Simulation summary

tetragonal Cu3In3SiSe8 [P-4] (constrained to the Cu3Ga3SiSe8 lattice) was studied in DFT (r2SCAN) (remark: without LO-TO splitting), where its highest-frequency Γ mode without LO–TO splitting equals 444 cm-1. MgBeSe2 [Cm] was studied in DFT (r2SCAN) (remark: without LO-TO splitting), where its highest-frequency Γ mode without LO–TO splitting equals 502 cm-1. tetragonal Mn2Fe4Al3In3 [I4/mmm] was studied in MACE-MPA-0 (machine-learned potential) (remark: doubtful: it relaxed to a cell whose proportions differ from the given one's by over 8%; without LO-TO splitting), where its highest-frequency Γ mode without LO–TO splitting equals 275 cm-1. Within HSE12s, tetragonal TaRh2Ni [P4/mmm] (remark: without LO-TO splitting) is found to have a highest-frequency Γ mode without LO–TO splitting of 247 cm-1. B2 CoSi (ε_biax = -2.25% in the (001) plane) was studied in DFT (PBEsol) (remark: without LO-TO splitting), where its highest-frequency Γ mode without LO–TO splitting equals 291 cm-1. When unstrained CoSi (B20 cubic, P213) is measured, the highest zone-centre phonon is 423.4 cm⁻¹ (single crystal, 40 K, inelastic neutron scattering). Within MEAM (force field), MnCo [Pmma] (at 4 GPa) (remark: without LO-TO splitting) is found to have a highest-frequency Γ mode without LO–TO splitting of 267 cm-1. tetragonal Na2Mg2AsSb [P4mm] was studied in PET-OMat-S (machine-learned potential) (remark: without LO-TO splitting), where its highest-frequency Γ mode without LO–TO splitting equals 284 cm-1. Cu2CdGeS4 [I-42m] was studied in DFT (r2SCAN) (remark: without LO-TO splitting), where its highest-frequency Γ mode without LO–TO splitting equals 375 cm-1. In experiments on Cu2CdGeS4 (Pmn21), the highest zone-centre phonon is 388 cm⁻¹ (powder, 295 K, micro-Raman).